First-principles data

PBE0 run on NaH2P3O6F6 (C2/c) finished: net magnetic moment μ = 0.00 μB/atom
r2SCAN run on CaAu2O4 (I41/a) finished: cell volume per atom = 13.0 Å³ per atom [experiment: volume 12.86 Å³/atom (diffraction)]
r2SCAN run on barium hypomanganate (Ba3Mn2O8) (R-3m, No. 166), species: O2, start: crystal finished: energy cost of O2 loss = 2.61 eV per molecule, mass loss as O2 in the first decomposition step = 2.5 %
r2SCAN run on NaRe3O2N4 (C2/c, No. 15) finished: calculated density = 8.74 g/cm^3, energy relative to competing phases = 42 meV/atom, atomisation energy per atom = 5.54 eV/atom
vdW-DF-cx run on NbSeCl (P-3m1, No. 164) finished: cell volume per atom = 20.4 Å³ per atom
GW (G₀W₀@PBE) run on FrBaCl3 (I4/mcm, No. 140), start: PBE finished: computed band gap E_g = 7.42 eV
r2SCAN run on Li2Sr3Ni5N4 (Immm, No. 71) finished: computed band gap E_g = 0.00 eV
HSE06 run on copper diphosphide (CuP2) (Pca21, No. 29) finished: computed band gap E_g = 1.46 eV [experiment: CuP2 (P21/c): band gap 1.55 eV (optical absorption edge at room temperature)]